{"formula": "perovskite KCoF3", "xc": "PBE+D3", "remark": "without LO-TO splitting", "top optical phonon [cm-1]": 402, "expt.": "highest zone-centre phonon = 422.9 cm⁻¹ (infrared reflectivity fit)"}
{"formula": "gaspéite (NiCO3)", "xc": "r2SCAN", "cohesive energy [eV per atom]": 5.54}
{"formula": "ScAu2", "sg": "I4/mmm", "xc": "vdW-DF3-opt2", "energy of formation [eV/atom]": -0.87, "expt.": "formation enthalpy = -250.2 kJ/mol (high-temperature direct synthesis calorimetry)"}
{"formula": "ZnSO4·7H2O", "sg": "P212121", "xc": "rVV10", "volume [Å³/atom]": 8.9}
{"formula": "ThOTe", "sg": "P4/nmm", "xc": "r²SCAN+rVV10, corrected for spin-orbit coupling", "energy of formation [eV/atom]": -2.93}
{"formula": "YNi2B2C", "sg": "I4/mmm", "xc": "PBE", "longitudinal speed of sound [km/s]": 6.82, "transverse speed of sound [km/s]": 3.51, "Debye temperature [K]": 523, "expt.": "Debye temperature = 490 K (calorimetric, specific heat)"}
{"formula": "cubic SrF2", "xc": "PBE", "elastic constant C33 [GPa]": 116, "elastic constant C44 [GPa]": 28.0, "elastic constant C66 [GPa]": 28.0, "expt.": "C44 = 29.93 GPa (300 K, ultrasonic pulse-echo)"}
{"formula": "cubic Li2S", "xc": "AM05", "lattice constant a [Å]": 5.685, "expt.": "a = 5.71 Å (fluorite, X-ray diffraction)"}
{"formula": "powellite (CaMoO4)", "case": "with r2SCAN cell and atomic positions", "xc": "G0W0@r²SCAN", "computed band gap [eV]": 5.71, "expt.": "band gap = 4.5 eV (tetragonal scheelite, single crystal, optical absorption)"}
{"formula": "normal spinel MgAl2O4", "xc": "PBEsol, at 300 K with vibrations, on the crystal relaxed again in that", "volume [Å³/atom]": 9.6, "expt.": "volume = 9.42 Å³/atom (diffraction)"}
{"formula": "LaNiO2", "sg": "P4/mmm", "xc": "LAK", "bulk modulus [GPa]": 148}
{"formula": "rock-salt PbSe", "sg": "Fm-3m", "xc": "revPBE", "remark": "too near zero to be told from an imaginary frequency", "TO phonon at Γ [cm⁻¹]": 6.59, "expt.": "zone-centre TO phonon = 44 cm⁻¹ (300 K)"}
{"formula": "Ba2B6O9(OH)4", "sg": "P21", "xc": "r2SCAN", "lattice constant a [Å]": 6.837, "lattice constant b [Å]": 8.721, "lattice constant c [Å]": 8.474, "cell angle β [degrees]": 100.68}
{"formula": "calcite-type FeBO3", "xc": "PBE", "volume [Å³/atom]": 9.2, "expt.": "volume = 8.95 Å³/atom (diffraction)"}
{"formula": "Heusler Co2MnSi", "sg": "Fm-3m", "xc": "optB88-vdW", "volume [Å³/atom]": 11.1, "expt.": "volume = 11.09 Å³/atom (diffraction)"}
{"formula": "chalcocyanite (CuSO4)", "xc": "RPBE", "remark": "it relaxed far from the starting structure", "static permittivity": 10.5, "expt.": "static permittivity = 10.3 (298 K)"}
{"formula": "NaBrO3", "sg": "P213", "xc": "B3LYP", "bulk modulus [GPa]": 27, "expt.": "bulk modulus = 29.71 GPa (cubic, single crystal, 300 K, Hill average of single-crystal constants, adiabatic, ultrasonic pulse)"}
{"formula": "B20 CoSi", "sg": "P213", "xc": "r²SCAN+D3", "energy of formation [eV/atom]": -0.55, "expt.": "formation enthalpy = -100.8 kJ/mol (298 K)"}
{"formula": "TlTaS3", "sg": "Pnma", "xc": "BEEF-vdW", "energy of formation [eV/atom]": -0.83}
{"formula": "D024 TiPd3", "xc": "RPBE", "lattice constant a [Å]": 5.597, "lattice constant c [Å]": 9.140, "expt.": "a = 5.49, c = 8.98 Å (DO24)"}
{"formula": "rutile MnF2", "xc": "HSE06+D3", "remark": "D3 may have made this false", "bulk modulus [GPa]": 96, "expt.": "bulk modulus = 88.3 GPa (ultrasonics)"}
{"formula": "Fe3Al", "sg": "Fm-3m", "xc": "revPBE+D3", "elastic constant C33 [GPa]": 235, "elastic constant C44 [GPa]": 163, "elastic constant C66 [GPa]": 163, "expt.": "C44 = 131.7 GPa (DO3)"}
{"formula": "BaAg2SnS4", "sg": "I222", "xc": "r²SCANh", "lattice constant a [Å]": 6.856, "lattice constant b [Å]": 7.229, "lattice constant c [Å]": 8.184, "expt.": "a = 6.885, b = 7.122, c = 8.136 Å (single crystal, single-crystal X-ray diffraction, on the paper's own axes)"}
{"formula": "tetragonal CsAuCl3 perovskite", "case": "at the r2SCAN+rVV10 geometry", "xc": "QSGW", "computed least direct gap [eV]": 1.64}